Simulation summary

Measurements on SiP2O7 (Pa-3) find a highest zone-centre phonon of 1234 cm⁻¹ (cubic, polycrystal, Ag mode, Raman spectroscopy). Calculations on SiP₂O₇ in No. 205 with B3LYP (remark: without LO-TO splitting) yield a top optical phonon of 1354 cm⁻¹. Experimentally, CaMgSiO4 (Pnma) has a volume of 12.24 Å³/atom (diffraction). With vdW-DF-cx, we obtain for monticellite (CaMgSiO₄) a volume of 12.2 Å³ per atom. Measurements on CdTe (F-43m) find a shear modulus of 14.2 GPa, a Young's modulus of 35.9 GPa (ceramic, 298 K, hot pressed), a Poisson's ratio of 0.4, a C11 of 53.8 GPa (zinc blende, 298 K) and a C12 of 36.8 GPa (298 K). With DFT-PBE, we obtain for zinc blende CdTe in No. 216 an isotropic shear modulus of 13.4 GPa, an isotropic Young's modulus of 35.6 GPa, an isotropic Poisson's ratio of 0.331, an elastic constant C11 of 46.1 GPa, an elastic constant C12 of 29.7 GPa and an elastic constant C13 of 29.7 GPa. When HgIn2Te4 (I-4) is measured, the band gap is 0.86 eV. Calculations on defect chalcopyrite HgIn2Te4 in I-4 with rev-vdW-DF2 yield a calculated band gap of 0.39 eV. Calculations on Cs3Sb2I9 in P-3m1 with DFT-r2SCAN yield a cohesive energy of 2.35 eV per atom. Experiment gives CsCeCdSe3 (Cmcm) a band gap of 2.4 eV (orthorhombic). With r²SCAN0, we obtain for CsCeCdSe3 in Cmcm (on the r2SCAN+rVV10 structure) a calculated band gap of 4.07 eV. As measured, NbI5 (P-1) has a volume of 37.95 Å³/atom (diffraction). With RPBE, we obtain for NbI₅ in No. 2 (remark: it relaxed far from the starting structure) a volume of 68.7 Å³ per atom. With MS2, we obtain for LaPt in No. 63 a volume of 24.5 Å³ per atom. Measurements on Cs2Hg3S4 (Ibam) find a band gap of 2.81 eV (direct). With PBE0, we obtain for Cs₂Hg₃S₄ in No. 72 a calculated band gap of 3.50 eV. As measured, Ba(Tb0.5Nb0.5)O3 (alloy, perovskite) has a static permittivity of 39 (ceramic, at microwave frequencies). Calculations on Ba2TbNbO6 in I4/m with DFT (LDA) yield a static permittivity of 42.0. Measurements on Ti3SiC2 (P63/mmc) find a volume of 11.89 Å³/atom (diffraction). Calculations on Ti₃SiC₂ MAX phase with BLYP yield a volume of 12.5 Å³ per atom. With DFT-r2SCAN, we obtain for scheelite-type PbMoO₄ (remark: the highest of several in any direction) a LO phonon at Γ of 896 cm⁻¹. Experimentally, MnCO3 (R-3c) has an ordered moment of 5 μB (calcite, for Mn). Calculations on calcite-type MnCO₃ with r²SCAN+rVV10 yield a spin moment of Mn of 4.25 μB. In experiments on EuVO4 (I41/amd), a = 7.21, c = 6.36 Å (powder XRD). With DFT-PBEsol, we obtain for tetragonal EuVO₄ in No. 141 a lattice constant a of 7.233 Å and a lattice constant c of 6.322 Å. In the lab, AuIn2 (Fm-3m) shows a = 6.515 Å (fluorite type). With revPBE+D3, we obtain for AuIn2 in Fm-3m a lattice constant a of 6.552 Å. Calculations on SbSBr in No. 62 with DFT-HSE06 yield an energy of formation of -0.46 eV per atom.